Calculated properties

| crystal | symmetry | system | functional | remark | result | observed |
|---|---|---|---|---|---|---|
| Au | - | (311) surface, 3.7 Å thick | r2SCAN+D4 | - | electron work function 5.17 eV | Au (Fm-3m): work function = 5.1 eV (approximate value) |
| 2H-WTe2 | - | isolated sheet, 3-layer stack | rVV10 | doubtful | electron band mass 0.48 m_e | - |
| C14 SrMg2 | P63/mmc | Ca substituting for Sr, 1 in 12 | DFT (PBE) | - | density of states within about 0.4 eV of the Fermi energy 0.714 states/eV per atom | - |
| CsLiAu2S2 | C2/m | - | DFT (PBE) | - | enthalpy of formation -0.76 eV/atom | - |
| In3AsSb2 | P3m1, no. 156 | (11-20) surface, 4.5 Å thick | revPBE | - | E_vac − E_VBM 4.64 eV | - |
| ordered Al0.5In0.5GaZnO4 | Pm, no. 6 | - | DFT (PBEsol) | - | calculated band gap 1.46 eV | - |
| HfPtS4 | P2/m, no. 10 | - | optB88-vdW | doubtful: the cell's symmetry or starting geometry may have kept it from a lower structure | calculated band gap 0.66 eV | - |
| NaLaO2 | - | (110)-oriented film, around 8 angstroms thick, outermost lanthanum swapped out for lutetium | DFT (PBE) | - | nearest-neighbor distance averaged over all atoms 2.233 angstrom; vertical distance between the top and bottom atoms 6.629 angstrom; first-neighbor distance from a substitutional site to the film's host atoms 2.104 angstrom | - |
| rock-salt HfN | Fm-3m, no. 225 | scandium substitutional on hafnium, 1 in every 27 substituted | DFT (r2SCAN) | - | energy of substitution -1.04 eV | - |
| TiMoN | I-4m2, no. 119 | (100) surface, 4.2 Å thick | DFT (r2SCAN) | - | calculated band gap 0.00 eV | - |
| orthorhombic PdSi | - | (001) surface, 12.1 Å thick | DFT (LDA) | - | nearest-neighbor distance averaged over all atoms 2.402 angstrom; slab thickness d between the centres of the outermost atoms 10.86 angstrom; minimum distance between any two atoms 2.390 angstrom | - |
| In3Se2S | Cm, no. 8 | isolated sheet, 2-layer stack | PBE+D3(BJ) | - | E_vac − E_VBM 5.76 eV | - |
| zinc-blende AlP | - | (110) surface, 15.5 Å thick | DFT (PBE) | - | calculated minimum direct band gap 1.670 eV | bulk AlP (F-43m): smallest direct gap = 3.6 eV (298 K, at zone centre) |
| PdPtSTe | Pmm2, no. 25 | - | DFT (PBEsol) | - | bulk modulus 98 GPa | - |
| Al5PAs3Sb | Imm2 | - | DFT (PBE) | - | unit cell dimension a 4.092 angstrom; unit-cell parameter b 4.093 angstrom; cell parameter along the c axis 28.88 angstrom; density 3.518 g/cc; nearest-neighbor distance averaged over all atoms 2.486 angstrom; minimum distance between any two atoms 2.430 angstrom | - |
| TiTaAl4 | Amm2 | Sn substituting for Al (site 4 of 4), 1 in 24 | MACE-MPA-0 (machine-learned potential) | - | energy of substitution 1.00 eV | - |
| Ti2CN | P-1, no. 2 | neutral titanium vacancy (next to 3 C and 3 N), calculated in a cell of 32 atoms | DFT (PBEsol) | - | density of states within about 0.4 eV of the Fermi energy 0.230 states/eV per atom | - |
| ordered Hf0.25Zr0.5Ti0.25O2 | P2, no. 3 | nitrogen substitutional on oxygen (site 2 of 4), 1 in every 32 substituted | SevenNet-l3i5 (machine-learned potential) | - | energy of substitution 4.92 eV | - |
| Ge2CO2 | I-4m2, no. 119 | fluorine substitutional on oxygen, at a (001) biaxial strain of -0.5% (ordered structure's axes), site fraction 1/10 | DFT (LDA) | - | calculated largest eigenvalue gap in the neighborhood of the Fermi level 1.110 eV; calculated energy gap between occupied and unoccupied states 0.000 eV | - |
| wolframite InNbO4 | - | (001) surface, 10.3 Å thick | DFT (r2SCAN) | - | nearest-neighbor distance averaged over all atoms 1.935 angstrom; slab thickness d between the centres of the outermost atoms 9.463 angstrom; minimum distance between any two atoms 1.806 angstrom | - |
| 1T-TiSe2 | - | - | optB88-vdW | - | cell volume per atom 22.7 Å³/atom | volume = 21.60 Å³/atom (diffraction) |
| Fe3CoB2 | Fmm2 | neutral Fe-on-Co antisite, under +1.6% of biaxial strain in the (010) plane ({110} on the underlying tetragonal axes), 24-atom cell, from the pure elements | MACE-MPA-0 (machine-learned potential) | - | formation energy 0.03 eV | - |
| kesterite Ag2ZnSiSe4 | - | (100) surface, 12.0 Å thick | DFT (PBE) | - | E_vac − E_VBM 5.74 eV | - |
| ordered Mg0.5Hg1.5SO | P3m1, no. 156 | - | r2SCAN+D4 | - | maximum phonon frequency at Γ (simulation cell) 452.7 cm-1 | - |